r2SCAN predicts that nickel sulfide (Ni$_{3}$S) (space group C2/m) (remark: metallic, and in good metals electrons carry most of the heat) has a bulk over shear modulus of 3.00, a longitudinal sound speed of 5.45 km/s, a transverse sound speed of 2.62 km/s, a mean sound speed of 2.94 km/s, a Debye temperature of 386 K and a minimum lattice thermal conductivity of 1.2 W/(m K).

r2SCAN+rVV10 gives Cu1 F12 Sb2 (space group P$\bar{1}$) a bulk over shear modulus of 1.77, a longitudinal sound speed of 3.31 km/s, a transverse sound speed of 1.88 km/s, a mean sound speed of 2.09 km/s, a Debye temperature of 266 K and a minimum lattice thermal conductivity of 0.72 W/(m K).

r2SCAN gives cubic spinel Zn$_{2}$GeO$_{4}$ a bulk over shear modulus of 2.60, a longitudinal sound speed of 6.92 km/s, a transverse sound speed of 3.49 km/s, a mean sound speed of 3.91 km/s, a Debye temperature of 535 K and a minimum lattice thermal conductivity of 1.6 W/(m K).

r2SCAN+U gives manganese tungsten molybdenum oxide (MnWMoO$_{6}$) (space group Pc) a bulk over shear modulus of 2.30, a longitudinal sound speed of 6.54 km/s, a transverse sound speed of 3.43 km/s, a mean sound speed of 3.84 km/s, a Debye temperature of 505 K and a minimum lattice thermal conductivity of 1.5 W/(m K).

r2SCAN gives calcium zirconium titanium arsenide (Ca$_{2}$ZrTiAs$_{4}$) (space group P2/m) (remark: metallic, and in good metals electrons carry most of the heat) a bulk over shear modulus of 1.56, a longitudinal sound speed of 5.42 km/s, a transverse sound speed of 3.19 km/s, a mean sound speed of 3.53 km/s, a Debye temperature of 374 K and a minimum lattice thermal conductivity of 0.83 W/(m K).

r2SCAN+rVV10 gives MgZnTe2 (space group Pna21) a bulk over shear modulus of 2.60, a longitudinal sound speed of 3.80 km/s, a transverse sound speed of 1.92 km/s, a mean sound speed of 2.15 km/s, a Debye temperature of 204 K and a minimum lattice thermal conductivity of 0.43 W/(m K).

r2SCAN gives the La-Sc-Cu compound LaScCu2 (space group No. 123) (remark: metallic, and in good metals electrons carry most of the heat) a bulk over shear modulus of 2.55, a longitudinal sound speed of 4.12 km/s, a transverse sound speed of 2.09 km/s, a mean sound speed of 2.34 km/s, a Debye temperature of 256 K and a minimum lattice thermal conductivity of 0.62 W/(m K).

r2SCAN gives O2 Si1 (space group Cc) a bulk over shear modulus of 0.89, a longitudinal sound speed of 4.90 km/s, a transverse sound speed of 3.29 km/s, a mean sound speed of 3.59 km/s, a Debye temperature of 434 K and a minimum lattice thermal conductivity of 1.1 W/(m K). Measurements on O2 Si1 (C2/c) find a mean speed of sound of 5.042 km/s (measured elastic constants). Measurements on O2 Si1 (alpha-quartz, P3121) find a Debye temperature of 572 K (single crystal, 298 K, from elastic constants). Measurements on O2 Si1 (amorphous) find a longitudinal speed of sound of 5.96 km/s (typical value for silica optical fibre) and a transverse speed of sound of 3700 m/s.

r2SCAN predicts that the Ta-Cr-Co compound Ta$_{2}$Cr$_{3}$Co (space group R$\bar{3}$m) (remark: metallic, and in good metals electrons carry most of the heat) has a bulk over shear modulus of 2.77, a longitudinal sound speed of 5.45 km/s, a transverse sound speed of 2.69 km/s, a mean sound speed of 3.02 km/s, a Debye temperature of 378 K and a minimum lattice thermal conductivity of 1.1 W/(m K).

r2SCAN+rVV10 gives potassium silver arsenide (K$_{2}$AgAs) (space group Cmcm) a bulk over shear modulus of 1.93, a longitudinal sound speed of 3.37 km/s, a transverse sound speed of 1.87 km/s, a mean sound speed of 2.08 km/s, a Debye temperature of 201 K and a minimum lattice thermal conductivity of 0.42 W/(m K).

r2SCAN gives niobium aluminum boride (Nb$_{5}$Al$_{3}$B) (space group P6$_{3}$/mcm) (remark: metallic, and in good metals electrons carry most of the heat) a bulk over shear modulus of 1.47, a longitudinal sound speed of 7.11 km/s, a transverse sound speed of 4.25 km/s, a mean sound speed of 4.71 km/s, a Debye temperature of 557 K and a minimum lattice thermal conductivity of 1.4 W/(m K).

r2SCAN predicts that the La-Zn-Ga compound La$_{2}$Zn$_{2}$Ga (space group C2/m) (remark: metallic, and in good metals electrons carry most of the heat) has a bulk over shear modulus of 2.07, a longitudinal sound speed of 3.64 km/s, a transverse sound speed of 1.98 km/s, a mean sound speed of 2.20 km/s, a Debye temperature of 226 K and a minimum lattice thermal conductivity of 0.50 W/(m K).

r2SCAN predicts that scandium hafnium nitride (Sc$_{2}$Hf$_{2}$N$_{3}$) (space group C2/m) (remark: metallic, and in good metals electrons carry most of the heat) has a bulk over shear modulus of 1.55, a longitudinal sound speed of 6.29 km/s, a transverse sound speed of 3.71 km/s, a mean sound speed of 4.11 km/s, a Debye temperature of 518 K and a minimum lattice thermal conductivity of 1.4 W/(m K).

r2SCAN+rVV10 gives Tl7Sb2 (space group Im-3m) (remark: metallic, and in good metals electrons carry most of the heat) a bulk over shear modulus of 3.35, a longitudinal sound speed of 2.08 km/s, a transverse sound speed of 0.96 km/s, a mean sound speed of 1.08 km/s, a Debye temperature of 104 K and a minimum lattice thermal conductivity of 0.23 W/(m K).

r2SCAN gives ordered Cd$_{0.8}$Zn$_{0.2}$O (space group I4) a bulk over shear modulus of 2.79, a longitudinal sound speed of 5.20 km/s, a transverse sound speed of 2.56 km/s, a mean sound speed of 2.87 km/s, a Debye temperature of 370 K and a minimum lattice thermal conductivity of 1.1 W/(m K).

r2SCAN gives Ca$_{3}$Al$_{2}$Ge$_{3}$O$_{12}$ garnet a bulk over shear modulus of 1.65, a longitudinal sound speed of 8.01 km/s, a transverse sound speed of 4.64 km/s, a mean sound speed of 5.15 km/s, a Debye temperature of 687 K and a minimum lattice thermal conductivity of 1.9 W/(m K).